{"compound": "h-BN", "space_group": "P63/mmc", "method": "HSE", "calculated smallest direct gap [eV]": 5.966, "measured": "BN (hexagonal (h-BN), P63/mmc): smallest direct gap 6.4 eV (film, 300 K, photocurrent spectroscopy)"}
{"compound": "(110) TaNbW₂ surface", "space_group": "Fm3̄m", "system": "t_film = 11.3 Å", "method": "r²SCAN", "work function [eV]": 4.76}